Highest zone-center phonon (calculated without LO-TO splitting), by material and method

cubic Fe3O4. Calculations give 624 cm⁻¹ with GGA-PBEsol, 618.7 cm⁻¹ with r²SCAN, 594 cm⁻¹ with BEEF-vdW, 681 cm⁻¹ with r²SCAN+U, harmonic, 632 cm⁻¹ with PBE+U, 571 cm⁻¹ with vdW-DF2, 657 cm⁻¹ with LAK and 599 cm⁻¹ with GGA-PBE. Experiment gives 664.9 cm⁻¹ (inverse spinel, A1g Raman mode, Raman spectroscopy).

Dy2O3 (Ia-3). Calculations give 597 cm⁻¹ with PBE0 and 596 cm⁻¹ with r²SCAN. Measurements give 589 cm⁻¹ (powder, Raman).

HgI (I4/mmm). Calculations give 205.2 cm⁻¹ with PET-OMAD-S+D3(BJ) (machine-learned potential), 172.3 cm⁻¹ with rev-vdW-DF2, 192.4 cm⁻¹ with rVV10, 217.3 cm⁻¹ with HSE06+D3(BJ), 185.2 cm⁻¹ with r²SCAN+D3(BJ), 199 cm⁻¹ with optB88-vdW and 204.5 cm⁻¹ with PBEsol+D3(BJ)-ATM. Experiment gives 194 cm⁻¹ (Raman and infrared spectroscopy).

rhombohedral CsGeBr3 (R3m). Calculations give 169.1 cm⁻¹ with r²SCAN, 160 cm⁻¹ with r²SCAN+rVV10, 174.2 cm⁻¹ with GGA-PBE and 94.91 cm⁻¹ with GGA-PBEsol. Measurements give 160 cm⁻¹ (powder, unpolarised Raman).